Crystal, Space group, System, Theory, Remark, Result, experimental value
Na₂HCl, R3̄m, "+1% (101̄0) biaxial strain, out-of-plane dimension fixed", HSE06@PBE, -, "calculated direct gap Eg,dir 5.056 eV", -
ordered Hf₀.₇₅Zr₀.₂₅O₂, I4̄2m, -, revPBE, -, ΔEf -3.4 eV per atom, -
ZrPtSi, P4₂/mmc, -, DFT (PBEsol), -, mass density 9.124 g/cc; average nearest-neighbour interatomic distance 2.654 angstrom, -
KYS₂, R3̄m, uniaxial strain ε = +1.5% along [112̄0], LAK, -, calculated band gap 3.0 eV, "KYS2 (R-3m): band gap = 4.01 eV (doped, band edge in photoluminescence excitation)"
ordered Sb₀.₅P₁.₅AsGa₂, R3m, -, GFN1-xTB (tight binding), -, lowest zone-center optical phonon frequency (negative if imaginary) -33.06 1/cm, -
Al3P2As, P3m1, -, GFN1-xTB (tight binding), -, bulk elastic modulus 69 GPa, -
ordered Mg₀.₅Zn₀.₅O, P3m1, (0001) plane strained biaxially by -0.5%, PET-OMat-S (machine-learned potential), -, strain energy per atom 0.363 meV/atom; mean biaxial stress (tension positive) -0.959 GPa, -
Hf₃SnO₈, P4̄m2, -, SevenNet-l3i5 (machine-learned potential), -, mean atomic volume 12 Å³/atom, -
Zr₃V₂N₅, Immm, -, DFT (r2SCAN), -, ΔEf -1.7 eV per atom, -
ordered Si₀.₅Sn₀.₅, Pmma, (001) plane strained biaxially by -0.75%, GFN1-xTB (tight binding), -, lowest zone-center optical phonon frequency (negative if imaginary) 13.64 1/cm, -
Zn₃SeTe₂, I4/mmm, -, PET-OMAD-S (machine-learned potential), -, ΔEf -0.2 eV per atom, -
TiF₃ (titanium trifluoride), R3̄c, with the lattice vectors of InF₃, DFT (PBEsol), -, average nearest-neighbour interatomic distance 1.971 angstrom; average of the 6 shortest interatomic distances from the Ti site 1.971 angstrom, -
ordered Mg₂Ge₀.₅Si₀.₅O₄, P3m1, -, DFT (r2SCAN), -, me* 0.44 m_e, -
ordered Mg₀.₇₅Zn₀.₂₅O, Pmmm, uniaxial strain ε = -2% along [100], DFT (PBEsol), without LO-TO splitting, highest phonon wavenumber at q = 0 (without LO–TO splitting) 579 1/cm, -
rhombohedral antimony, -, (0001) plane strained biaxially by -1%, DFT (PBE), without LO-TO splitting, highest phonon wavenumber at q = 0 (without LO–TO splitting) 147 1/cm, "unstrained Sb (R-3m): highest zone-centre phonon = 155.8 cm⁻¹ (single crystal, 7 K, femtosecond pump-probe reflectivity)"
CdCl₂ (cadmium chloride), R3̄m, -, PBE+D3(BJ), -, static dielectric constant 7, -
cubic lead titanate, Pm3̄m, -, GLLB-SC, doubtful, me* 0.87 m_e, -
TiMo, Cmmm, -, DFT (PBE), -, lattice parameter a 3.178 angstrom; unit-cell edge length b 4.667 angstrom; c-axis lattice parameter 4.300 angstrom; mass density 7.489 g/cc; average nearest-neighbour interatomic distance 2.673 angstrom, -
SbAlPAs, P3m1, -, PET-OMAD-S (machine-learned potential), -, mean atomic volume 27 Å³/atom, -
Ag₂CoAl, P4/mmm, -, EAM (force field), -, lowest zone-center optical phonon frequency (negative if imaginary) 113.2 1/cm, -
Cd2SnGeO6, R3, +0.5% biaxial strain in the (0001) plane, PET-MAD-S 1.6 (machine-learned potential), -, mean atomic volume 11 Å³/atom, -
wurtzite gallium phosphide, P6₃mc, -, MACE-MPA-0 (machine-learned potential), -, mean atomic volume 21 Å³/atom, GaP (F-43m): volume = 20.24 Å³/atom (diffraction)
MgBe2P2, P-3m1, -, revPBE, -, lowest zone-center optical phonon frequency (negative if imaginary) 159.2 1/cm, -
norsethite BaMgC₂O₆, R3̄m, (101̄0) plane strained biaxially by +2.25%, DFT (PBE), -, me* 0.96 m_e, -
ordered Si₁.₅Ge₀.₅C, P3m1, -, PET-OMat-S (machine-learned potential), -, mean atomic volume 13 Å³/atom, -
HfSiO₄ (hafnium silicate), Cmmm, shear strain of +3% between the [010] and [100] directions, DFT (PBEsol), -, static dielectric constant 22, unstrained HfSiO4 (amorphous): static permittivity = 15
ordered GeS₀.₂₅Se₀.₇₅, P2₁, uniaxial strain ε = -1.2% along [010], DFT (LDA), -, "calculated direct gap Eg,dir 0.882 eV", -
SrCaZr2O6, P4/mmm, -, DFT (PBEsol), -, me* 0.49 m_e, -
MgCuPCl, Pmm2, +0.75% uniaxial strain along [100], PW91, -, DOS near EF (about ±0.2 eV) 0.261 states/eV per atom; average band velocity magnitude at EF 4.583 10⁵ m/s; strain energy per atom 0.239 meV/atom; uniaxial stress (tension positive) 0.335 GPa, -
In₅P₂AsN₂, Cm, -, PET-OMAD-S (machine-learned potential), -, lowest zone-center optical phonon frequency (negative if imaginary) 49.94 1/cm, -
In₅GaSb₆, Pm, -, DFT (PBEsol), -, mean atomic volume 34 Å³/atom, -
CoPt, Pm-3m, -, DFT (PBE), -, ΔEf 0.1 eV per atom, CoPt (P4/mmm): formation enthalpy = -25 kJ/mol (thermochemical compilation)